Simulation summary

With r²SCAN, we obtain for stannite CuZn2GaSe4 (space group I-42m) a phonon thermal conductivity along the c axis at room temperature from r2SCAN Boltzmann transport calculations of 9.94 W m⁻¹ K⁻¹.
Calculations on BeAl2SiN4 (space group Pc) (temperature: 300) with r²SCAN+rVV10 yield a phonon thermal conductivity along the c axis at room temperature from r2SCAN Boltzmann transport calculations of 125.91 W m⁻¹ K⁻¹.
Calculations on ScInS3 (space group I41/amd) (temperature: 300, grain: 50) with r²SCAN yield a phonon thermal conductivity along the c axis at room temperature from r2SCAN Boltzmann transport calculations of 3.25 W m⁻¹ K⁻¹ and a ratio of polycrystalline to single-crystal lattice thermal conductivity for 50 nm grains at room temperature in r2SCAN of 39.6 %.
Calculations on MgCd2Te3 (space group Imm2) (temperature: 300) with r²SCAN yield a phonon thermal conductivity along the c axis at room temperature from r2SCAN Boltzmann transport calculations of 5.01 W m⁻¹ K⁻¹ and a r2SCAN isotope effect P = (κ_pure − κ_nat)/κ_nat on the lattice thermal conductivity at room temperature of 1.6 %.
With r²SCAN+rVV10, we obtain for MgZn2Se3 (space group Cmc21) (temperature: 300) a phonon thermal conductivity along the c axis at room temperature from r2SCAN Boltzmann transport calculations of 12.82 W m⁻¹ K⁻¹. In experiments on MgZn2Se3 (alloy, P63mc), the thermal conductivity is 2.287 W/(m K) (295 K, photopyroelectric calorimetry).
Calculations on SrZn2O3 (space group Pmn21) (temperature: 300) with r²SCAN yield a phonon thermal conductivity along the c axis at room temperature from r2SCAN Boltzmann transport calculations of 5.63 W m⁻¹ K⁻¹.
With r²SCAN, we obtain for ordered ZnTe0.5S0.5 (space group I-42d) (temperature: 300) a phonon thermal conductivity along the c axis at room temperature from r2SCAN Boltzmann transport calculations of 14.51 W m⁻¹ K⁻¹.
With r²SCAN+rVV10, we obtain for CdZn2Te3 (space group Imm2) (temperature: 300) a phonon thermal conductivity along the c axis at room temperature from r2SCAN Boltzmann transport calculations of 6.99 W m⁻¹ K⁻¹.